First-principles data

Crystal & Symmetry & System & Method & Result & observed \\
\hline
intermetallic MoPd$_4$ & I4/m & - & SevenNet-l3i5 (machine-learned potential) & frequency of the lowest Γ-point optical mode (negative values denote imaginary frequencies) 109.3 cm-1 & - \\
Cl & Cmce & at 8 GPa & optB86b-vdW & atomic volume 19 Å^3/atom & Cl (Cmce) at ambient pressure: volume = 27.53 Å³/atom (22 K, diffraction) \\